{"compound": "cubic perovskite CsCaF3", "space_group": "Pm-3m", "method": "optB88-vdW", "mean atomic volume [Å3/atom]": 19}
{"compound": "wurtzite zinc(II) sulfide", "space_group": "P63mc", "system": "(0001) in-plane biaxial strain of -1%", "method": "CHGNet 0.3.0 (machine-learned potential)", "mean atomic volume [Å3/atom]": 20, "measured": "unstrained ZnS (P63mc): volume 19.81 Å³/atom (diffraction)"}
{"compound": "beta-silicon carbide", "method": "EDIP (force field)", "mean atomic volume [Å3/atom]": 10, "measured": "volume 10.35 Å³/atom (diffraction)"}
{"compound": "TiMo2CN2", "space_group": "P-6m2", "method": "SevenNet-0 (machine-learned potential)", "mean atomic volume [Å3/atom]": 10}